{"formula": "K2PtCl4", "sg": "P4/mmm, no. 123", "xc": "HSE06", "calculated E_gap [eV]": 3.37}
{"formula": "Sm5CuBi3", "sg": "P63/mcm, no. 193", "xc": "a learned potential", "energy of the lowest competing structure found in a search relative to this crystal (both relaxed with a machine-learning potential, not DFT) [meV atom⁻¹]": 0.0}
{"formula": "NaSiAsO5", "sg": "C2/c, no. 15", "xc": "HSE06", "calculated E_gap [eV]": 4.75}
{"formula": "SrWO4", "sg": "I41/amd, no. 141", "xc": "DD-r²SCANH with spin-orbit coupling", "Eg^dir − Eg (DD-r2SCANH) [eV]": 0.00}
{"formula": "Cs2Cr3ThO12", "sg": "R3, no. 146", "xc": "PBEsol", "ΔEf [eV atom⁻¹]": -2.25}
{"formula": "TaBeAs", "sg": "Pnma, no. 62", "xc": "r²SCAN", "mean atomic volume [Å^3/atom]": 13.9}
{"formula": "Co2NbO6", "sg": "P42/mnm, no. 136", "case": "double counting: following, kelvin: 600", "xc": "PBEsol+DMFT at 600 K", "magnetic-ion PDOS normalized to the total DOS at the poorer DMFT gap edge (0 when the gap is absent or determined by a wide band) [%]": 0.0}
{"formula": "GdAlO3 perovskite", "sg": "Pnma", "xc": "HSE06", "ΔEf [eV atom⁻¹]": -3.40, "observed": "formation enthalpy -1785 kJ/mol (perovskite, 298 K)"}
{"formula": "AgBiSiTe4", "sg": "I-4, no. 82", "xc": "r²SCAN+rVV10", "ρ [g/cm3]": 6.65, "energy above the convex hull of competing phases [meV atom⁻¹]": 163, "cohesive energy (E_coh) [eV atom⁻¹]": 2.95, "electronic DOS g(EF) [per eV per atom]": 0.25}
{"formula": "ordered CuGa0.5Al0.5Se2", "sg": "P-42c, no. 112", "xc": "r²SCAN", "magnetization M [Bohr magnetons per atom]": 0.00}
{"formula": "CsAu3S2", "sg": "Cmcm, no. 63", "xc": "DD-r²SCANH with spin-orbit coupling", "Eg^dir − Eg (DD-r2SCANH) [eV]": 0.28}
{"formula": "delta-AlO(OH)", "sg": "Pmn21, no. 31", "xc": "HSE06", "calculated smallest valence-to-conduction band separation at the same k-point [eV]": 7.90}
{"formula": "BiMg2O2(AsO4)", "sg": "Cmcm, no. 63", "xc": "r²SCAN", "ρ [g/cm3]": 5.44, "cohesive energy (E_coh) [eV atom⁻¹]": 4.64}
{"formula": "Li5CrI8", "sg": "Cmmm, no. 65", "xc": "r²SCAN+rVV10", "mean atomic volume [Å^3/atom]": 29.1}
{"formula": "CsKTeO3", "sg": "P63", "xc": "PBE", "magnetization M [Bohr magnetons per atom]": 0.00}
{"formula": "Zr2NiBe3", "sg": "P6/mmm", "xc": "r²SCAN", "mean atomic volume [Å^3/atom]": 13.8}
{"formula": "CuPS", "sg": "Pnma, no. 62", "xc": "HSEsol", "ΔEf [eV atom⁻¹]": -0.33}
{"formula": "KFeGeO4", "sg": "P63, no. 173", "xc": "r²SCAN", "calculated smallest valence-to-conduction band separation at the same k-point [eV]": 2.80}
{"formula": "NaAl(CO3)(OH)2", "sg": "Imma, no. 74", "xc": "HSE06", "calculated smallest valence-to-conduction band separation at the same k-point [eV]": 7.26}
{"formula": "Ra2AcBiO6", "sg": "I4/m, no. 87", "xc": "r²SCANh", "calculated smallest valence-to-conduction band separation at the same k-point [eV]": 3.80, "ρ [g/cm3]": 9.03, "energy above the convex hull of competing phases [meV atom⁻¹]": -75}
{"formula": "Ta4Rh5Sb5", "sg": "I-4", "xc": "r²SCAN", "ρ [g/cm3]": 10.61, "energy above the convex hull of competing phases [meV atom⁻¹]": -95, "cohesive energy (E_coh) [eV atom⁻¹]": 5.70}
{"formula": "MnTiCl4", "sg": "P2/m, no. 10", "xc": "r²SCAN+U+rVV10", "remark": "the magnetic order is undecided", "largest atomic magnetic moment [μB]": 4.48, "saturation magnetization [T]": 0.00, "energy advantage of parallel spin alignment over the best alternative arrangement [meV per magnetic atom]": -18}
{"formula": "rock-salt CaS", "sg": "Fm-3m, no. 225", "xc": "r²SCAN+rVV10", "ΔEf [eV atom⁻¹]": -2.48, "observed": "formation enthalpy -480 kJ/mol (298 K)"}
{"formula": "Na3CuMn2Te4", "sg": "Cm, no. 8", "xc": "r²SCAN", "ΔEf [eV atom⁻¹]": -0.75}
{"formula": "TlNiF6", "sg": "P-1, no. 2", "xc": "r²SCAN+U", "ρ [g/cm3]": 6.10, "energy above the convex hull of competing phases [meV atom⁻¹]": 22}
{"formula": "CaBeF4", "sg": "I41/amd, no. 141", "xc": "PBE", "magnetization M [Bohr magnetons per atom]": 0.00}
{"formula": "NaV2Se2F", "sg": "I4mm, no. 107", "xc": "r²SCAN", "mean atomic volume [Å^3/atom]": 21.2}
{"formula": "NiFe2VO6", "sg": "C2, no. 5", "xc": "r²SCAN", "largest atomic magnetic moment [μB]": 3.71}
{"formula": "RbTlBi2O4", "sg": "P1, no. 1", "xc": "r²SCAN", "mean atomic volume [Å^3/atom]": 21.2}
{"formula": "NaFeO2", "sg": "C2", "case": "element: Fe", "xc": "PBEsol+U+V (U and V by linear response)", "PBEsol+U+V max. site moment [μB]": 3.61}
{"formula": "BeCrN2", "sg": "P63mc, no. 186", "xc": "r²SCAN", "ρ [g/cm3]": 4.88, "energy above the convex hull of competing phases [meV atom⁻¹]": 167, "cohesive energy (E_coh) [eV atom⁻¹]": 4.99}
{"formula": "CsYbBr3", "sg": "Pm-3m, no. 221", "xc": "r²SCAN", "magnetization M [Bohr magnetons per atom]": 0.00}